Simulation summary

compound & symmetry & measured & theory & remark & highest phonon wavenumber at q = 0 (without LO–TO splitting) [cm⁻¹] \\
\hline
zinc-blende CdTe & F-43m & highest zone-centre phonon = 141 cm⁻¹ (Raman scattering) & GGA-PBEsol & without LO-TO splitting & 142 \\